We ran RPBE against the same mixture relaxed again on Mg$_2$NCl (#166) (compare: mixture) and found that its RPBE formation energy with respect to the mixture of competing phases is 47 meV per atom. We ran AFQMC on cohesion (against r2SCAN) on CaBe$_2$As$_2$ (#164) and found that its change in cohesive energy on going from DFT to auxiliary-field QMC is -0.15 eV/atom. When CuAsS (#60) is calculated with r2SCAN, the V/N is 19.2 Å3/atom. When CuAsS (Pnma) is measured, the volume is 19.37 Å³/atom (diffraction). We ran r2SCAN+rVV10 on Cs$_2$Bi$_2$O$_5$ (#74) and found that its formation energy per atom is -1.33 eV/atom. When InGaAsP (#160) is calculated with HSE06, the calculated smallest direct gap is 1.12 eV. We ran r2SCAN+U on Na$_8$Ti$_5$O$_{14}$ (#2) and found that its magnetization M is 0.00 Bohr magnetons per atom. We ran r2SCAN on YCrN2 (Pnma) and found that its magnetization M is 0.00 Bohr magnetons per atom. We ran r2SCAN+U+rVV10 on NiGeO2 (P1) and found that its V/N is 11.7 Å3/atom. We ran HSE06 on OsSi$_2$ (#64) and found that its calculated E$_{gap}$ is 1.43 eV. In the lab, it shows a band gap of 1.4 eV (thermal activation of high-temperature resistivity). When scheelite-type BaWO4 (I41/a) is calculated with HSE06, the calculated smallest direct gap is 6.47 eV, the density ρ is 6.29 g/cc and the formation energy ΔE$_{cp}$ relative to the most competing phases is -113 meV per atom. When BaWO4 (I41/a) is measured, the density is 6.4 g/cm³ (tetragonal). When Ca4P6O19 (P-1) is calculated with HSE06, the calculated E$_{gap}$ is 7.44 eV. When CsCrV$_2$O$_7$ (#13) is calculated with HSE06, the formation energy per atom is -2.38 eV/atom. We ran r2SCAN on GaSnO$_3$ (#162) and found that its magnetization M is 0.00 Bohr magnetons per atom. When Ca2BN2Cl (Pnma) is calculated with HSE06, the calculated smallest direct gap is 4.60 eV. In the lab, it shows a band gap of 3.99 eV (powder, diffuse reflectance). When CaMg$_2$P$_2$ (#164) is calculated with the RPA on formation and cohesion (on r2SCAN's orbitals), the atomisation energy per atom within the random phase approximation (RPA) is 3.34 eV/atom and the RPA formation energy is -1.15 eV/atom. We ran r2SCAN on CsK$_2$Au$_7$ (#38) and found that its magnetization M is 0.00 Bohr magnetons per atom.